| crystal | symmetry | case | measured | theory | calculated VBM–CBM gap [eV] |
|---|---|---|---|---|---|
| tetragonal Co2RuTa | P4/mmm, tetragonal | - | - | GGA-PBEsol | 0.00 |
| Nb | Im-3m | -2% uniaxial strain along [110] | unstrained Nb (Im-3m): band gap = 0 eV (a metal, no gap) | r²SCAN | 0.00 |
| AgAlSi | P4/nmm | - | - | GGA-PBE | 0.00 |
| antifluorite Li2S | Fm-3m | +1.2% biaxial strain in the (111) plane | - | GGA-PBEsol | 3.18 |
| rock-salt barium sulfide | Fm-3m, cubic | - | band gap = 4.0 eV | PBE+D3 | 2.20 |
| tetragonal Ga3P2Sb | I-4m2, tetragonal | - | Ga3P2Sb (alloy, F-43m): band gap = 1.65 eV (film) | HSE06@PBE | 1.23 |
| RuIrPtCu | P3m1 | - | - | GGA-PBE | 0.00 |
| cubic AlRuWTi | F-43m, cubic | - | - | AM05 | 0.00 |
| rock-salt strontium sulfide | Fm-3m, cubic | under uniaxial strain of +1.2% in the [111] direction | unstrained SrS (rock salt, Fm-3m): band gap = 4.3 eV (indirect) | r²SCAN | 2.94 |
| PbTiO3 | P4mm | +1.5% biaxial strain in the (001) plane | - | r²SCAN0 | 3.89 |
| rock-salt lithium iodide | - | - | band gap = 6.1 eV (rock salt, mostly low-temperature values) | rev-vdW-DF2 | 4.39 |
| B2 RuZr | Pm-3m, cubic | - | - | PBEsol+SOC | 0.00 |
| O3-RhNaO2 | R-3m, rhombohedral | ε_biax = -4.5% in the (0001) plane, all other strains zero | unstrained RhNaO2 (R-3m): band gap = 1.8 eV (298 K, UV-vis diffuse reflectance) | MS2 | 2.27 |
| rhombohedral GaBAsSb | R3m, rhombohedral | (0001)-plane biaxial strain: +1.6% | - | HSE06@PBE | 1.30 |
| alpha-lithium gallate | - | - | LiGaO2 (Pna21): band gap = 5.2 eV | HSE06@PBE | 5.72 |
| delta-titanium hydride | Fm-3m, cubic | - | band gap = 0 eV (metallic, no gap) | HSE | 0.00 |
| CsCl-type AgSc | - | - | - | AM05 | 0.00 |
| hexagonal CuBr (copper(I) bromide) | P63mc, hexagonal | - | CuBr (cubic, F-43m): band gap = 2.94 eV (293 K) | TPSS | 0.78 |
| tetragonal NbAs (niobium arsenide) | I41md, tetragonal | constrained to the NbP lattice | unstrained NbAs (I41md): band gap = 0 eV (metallic, no gap) | TASK | 0.00 |
| Ta2VCN2 | P3m1 | - | - | DFT-LDA | 0.00 |
| cuprite (cuprous oxide) | - | (001)-plane biaxial strain: -0.5% | unstrained Cu2O (Pn-3m): band gap = 2.1 eV (298 K) | WC | 0.53 |
| InTi2C MAX phase | - | at 2.5 GPa | InTi2C (P63/mmc) at ambient pressure: band gap = 0 eV (a metal, no gap) | PBE+SOC | 0.00 |
| cassiterite (tin dioxide) | - | ε_biax = -3% in the (001) plane, all other strains zero | unstrained SnO2 (P42/mnm): band gap = 3.5 eV (approximate) | GGA-PBE | 1.61 |
| rock-salt BaTe | Fm-3m | -2% biaxial strain in the (001) plane | - | r²SCAN | 1.91 |